According to r²SCAN, zinc cyanamide in No. 122 has an ion-clamped dielectric constant of 3.47, an ionic dielectric constant ε<sub>ion</sub> of 3.23, a n of 1.86, an optical anisotropy Δn of 0.446, a R (below E<sub>g</sub>) of 0.091 and a clamped-ion polarisability of 5.63 Å³ per formula unit.
According to r²SCAN, disodium oxide in No. 225 has a specific heat at constant volume at 298 K of 1.07 J/g·K.
At the r²SCAN level, forsterite (magnesium orthosilicate) in No. 62 (at 300 kelvin) shows a median mean free path of heat-carrying phonons of 30 nm, a median group velocity of heat-carrying phonons of 4.9 km/s and a median relaxation time of heat-carrying phonons of 5.2 ps.
According to r²SCAN, sodium erbium selenide (NaErSe<sub>2</sub>) in No. 166 has an average ion-clamped dielectric constant of 5.38.
According to r²SCAN, copper cadmium vanadium oxide (CuCdVO<sub>4</sub>) in No. 63 has a specific heat at constant volume at 298 K of 0.473 J/g·K.
At the HSE06 with spin–orbit coupling level, hole carriers in Ba<sub>2</sub>Ge<sub>5</sub>Si<sub>3</sub>O<sub>18</sub> in No. 174 shows a S at carrier concentration 1e+18 cm⁻³ and T = 600 K of 754 uV/K, a S at carrier concentration 1e+19 cm⁻³ and T = 600 K of 556 uV/K, a S at carrier concentration 1e+20 cm⁻³ and T = 600 K of 357 uV/K and a S at carrier concentration 1e+21 cm⁻³ and T = 600 K of 159 uV/K.
At the r²SCAN level, Ca3Al2Si2 in Immm shows a temperature coefficient of resistivity at 300 K of 0.38 % per K, an electrical resistivity at 77 K of 5.5 μΩ·cm, a 300 K resistivity of a 8 nm line along the most conductive of the three axes of 45 μΩ·cm, an electronic mean free path λ at T = 300 K weighted by contribution to the current of 9.6 nm, a Drude lifetime τ<sub>D</sub> at T = 300 K of 17 fs and an electron thermal conductivity k<sub>e</sub> at 300 K (WF law) of 18 W/(m·K).
In the lab, Eu2GeS4 (P21/m) shows a volume of 24.56 Å³/atom (diffraction). According to r²SCAN, alpha-Eu<sub>2</sub>GeS<sub>4</sub> has a cell volume per atom of 24.6 A^3/atom.